According to DFT (PBEsol), Ru3IrO8 in C2/m has a formation energy of -1.10 eV per atom.

At the DFT (PBEsol) level, TiMoN2 in Pmm2 shows a formation energy of -1.29 eV per atom.

According to DFT (PBE), Pb2GaVO6 in P4/mmm (on the lattice of Pb2GaNbO6) has a mean distance to the nearest neighbour of 2.111 Å and a mean distance from the V site to its 6 nearest neighbours of 1.958 Å.

According to DFT-LDA, B2 TiAu in Pm-3m has a density of states within about 0.2 eV of the Fermi level of 1.726 states/eV per atom, a mean Fermi velocity of 2.691 10⁵ m/s, a spin polarisation near the Fermi level of 4.44 % and a largest spin moment on one atom of 0.088 μB. When TiAu (Pmma) is measured, the ordered moment is 0.15 μB (for Ti, at 2 K, by neutron diffraction, on a polycrystal).

According to WC, La2Ru3Fe3Si4 in P2/m has a net magnetic moment of 0.32 μB per atom.

At the DFT (PBE) level, LiErSe2 in R-3m (-1.2% biaxial strain in the (0001) plane) shows a strain normal to the (0001) plane of 1.032 %.

At the rSCAN level, SnGeSi2O8 in Pmmm (+2.4% uniaxial strain along [010]) shows a hole mass (harmonic mean over directions) of 1.476 m_e, an energy relative to the unstrained cell of 7.643 meV/atom and a uniaxial stress, positive in tension of 11.08 GPa.

According to Tersoff (force field), SiGe in Cm (+0.8% uniaxial strain along [010]) has a volume of 21.4 Å³ per atom.

According to DFT (PBE), Sc7InN8 in R-3m (+1.12% shear strain between [0001] and [1-100]) (remark: doubtful: the gap is so narrow that the bands may be inverted) has a mean electron effective mass of 0.33 electron masses.

At the DFT (PBE) level, LuTiSO6 in P312 shows a volume of 11.0 Å³ per atom.

According to revPBE, ZrNbSi2 in Pmmm has a density of states within about 0.2 eV of the Fermi level of 0.567 states/eV per atom and a mean Fermi velocity of 5.180 10⁵ m/s.

At the PET-OMat-S (machine-learned potential) level, Si8C5Ge3 in Cm shows a formation energy of 0.21 eV per atom.

According to DFT (PBE), FeSi-type MnSi (+3% uniaxial strain along [110], other dimensions held) has a density of states within about 0.2 eV of the Fermi level of 0.627 states/eV per atom, a spin polarisation near the Fermi level of -55.06 %, a largest spin moment on one atom of 1.082 μB and a uniaxial stress, positive in tension of 10.70 GPa. Measurements on unstrained MnSi (cubic B20, P213) find an ordered moment of 0.4 μB (for Mn, 0 K).

At the r2SCAN meta-GGA level, B3Al2Sb5 in C2 shows a hole mass (harmonic mean over directions) of 0.186 m_e.

At the revPBE level, MoN in P6_3/mmc (-1% biaxial strain in the (0001) plane) shows a density of states at the Fermi level of 0.377 states/eV per atom, an energy relative to the unstrained cell of 4.592 meV/atom and a mean in-plane stress, positive in tension of -7.256 GPa.

According to DFT (PBEsol), Ni2AuInBi in P3m1 has a volume of 17.7 Å³ per atom.

At the PBE+U level, Ag8MnO6 in R-3 shows a lattice constant a of 5.495 Å and a lattice constant c of 23.84 Å.

At the r2SCAN meta-GGA level, Na2FeCr3O8 in C2/m shows a net magnetic moment of 0.86 μB per atom.

At the rigid-ion Morse (force field) level, ilmenite ZnSnO3 (+2% biaxial strain in the (0001) plane) (remark: without LO-TO splitting) shows a highest zone-center phonon frequency of 736 cm⁻¹.

At the DFT (PBE) level, a sheet of BiSbIBr5 (+0.75% biaxial strain in its plane) (remark: doubtful) shows an ionization potential of 6.82 eV.

At the HSE06 hybrid DFT level, KFeHf2O6 in Amm2 (remark: not the ground state) shows a net magnetic moment of 0.50 μB per atom.

At the PET-OMAD-S (machine-learned potential) level, Ga5AlN6 in Cm (-1.6% biaxial strain in the (001) plane) shows a volume of 11.0 Å³ per atom.

According to DFT (PBEsol), CSiO4 in P-6m2 (remark: doubtful) has a hole mass (harmonic mean over directions) of 1.843 m_e.

At the rev-vdW-DF2 level, Sc2Ge3Te6 in R3m (+2% biaxial strain in the (0001) plane) shows a density of states within about 0.4 eV of the Fermi level of 0.267 states/eV per atom, an energy relative to the unstrained cell of 5.343 meV/atom and a mean in-plane stress, positive in tension of 1.463 GPa.

According to RPBE, hexagonal WC has a volume of 10.6 Å³ per atom. Experiment gives it a volume of 10.38 Å³/atom (diffraction).

At the PBE+D3(BJ) level, Sb2S3 in R-3m shows a lowest optical phonon at the zone centre (negative if imaginary) of 56.14 cm⁻¹.

At the optB88-vdW level, Ag2ClBr in P3m1 shows a lowest optical phonon at the zone centre (negative if imaginary) of 20.74 cm⁻¹.

At the r2SCAN meta-GGA level, ScCu2AlO4 in P2/m shows a theoretical smallest direct gap of 2.360 eV.

At the PET-MAD-S 1.6 (machine-learned potential) level, TaNb6P7 in R-3m shows a lowest optical phonon at the zone centre (negative if imaginary) of 42.74 cm⁻¹.

At the r2SCAN+D3(BJ)-ATM level, LuNbO4 in P-4m2 (remark: doubtful) shows a mean electron effective mass of 0.67 electron masses.

According to GW (G0W0@PBE), ScGaN2 in P3m1 (+2% biaxial strain in the (11-20) plane) has a theoretical smallest direct gap of 2.819 eV.

According to rev-vdW-DF2, Sn2Si3C5 in R3m has a formation energy of 0.66 eV per atom.